Bi4TeS5, atomically thin sheet; DFT (PBE); electron band mass: 0.14 m₀
tetradymite-type Sb2SeTe2 in R-3m; PBE+D3(BJ); a: 4.188 Å; c-axis lattice parameter: 29.31 Å; calculated density: 6.464 g cm⁻³; ⟨d_NN⟩: 2.987 Å; average spacing between adjacent layers: 9.770 Å [measured: a = 4.188, c = 29.937 Å (302 K, diffraction)]
Sn5SiC6 in P31m, No. 157; DFT (r2SCAN); bulk modulus K: 150 GPa
Sn2GeSSe5, atomically thin sheet; hybrid DFT (HSE06) (remark: doubtful); ionization energy: 6.52 eV